Calculated properties

Task: estimate the PBE+D3(BJ) result for ordered W$_{0.5}$Mo$_{0.5}$O$_2$ (P-6m2) ((0001)-plane biaxial strain: -2%).
Answer: length of lattice vector a 2.767 angstrom, c-axis lattice parameter 10.07 angstrom, calculated density 8.554 g cm⁻³, average nearest-neighbor distance 2.027 angstrom, shortest bond length from Mo to its first coordination sphere 2.021 angstrom and maximum first-shell bond length around molybdenum 2.021 angstrom

Q: What does DFT-PBEsol give for LaCrGe3 (P63/mmc)?
A: The length of lattice vector a is 6.132 angstrom, the c-axis lattice parameter is 5.652 angstrom, the calculated density is 7.376 g cm⁻³, the average nearest-neighbor distance is 2.592 angstrom, the shortest bond length from Ge to its first coordination sphere is 2.471 angstrom and the maximum first-shell bond length around germanium is 2.620 angstrom.
Experiment gives it a = 6.169, c = 5.752 Å (hexagonal perovskite, 5 K, neutron powder diffraction).

Q: What does DFT (LDA) give for an isolated sheet of ordered MoSe$_{0.5}$S$_{1.5}$?
A: The length of lattice vector a is 3.147 angstrom, the unit cell dimension b is 5.445 angstrom, the average nearest-neighbor distance is 2.393 angstrom, the thickness d from the bottommost to the topmost atom is 3.254 angstrom, the shortest bond length from Mo to its first coordination sphere is 2.369 angstrom and the maximum first-shell bond length around molybdenum is 2.498 angstrom.

Q: What does DFT (LDA) give for PdNiSi2 (Pmn21) (+2% biaxial strain in the (010) plane)?
A: The length of lattice vector a is 3.459 angstrom, the unit cell dimension b is 5.238 angstrom, the c-axis lattice parameter is 5.889 angstrom, the calculated density is 6.889 g cm⁻³, the average nearest-neighbor distance is 2.337 angstrom and the shortest bond length from Pd to its first coordination sphere is 2.323 angstrom.